DFT results

formula  space group  functional  mean atomic volume [A^3/atom]  experimental value
Li$_2$HgSiTe$_4$  I$\bar{4}$2m  MACE-MPA-0+D3(BJ) (machine-learned potential)  29.5  -
CsCl-type RuTi  -  PBEsol  14.1  volume = 14.42 Å³/atom (diffraction)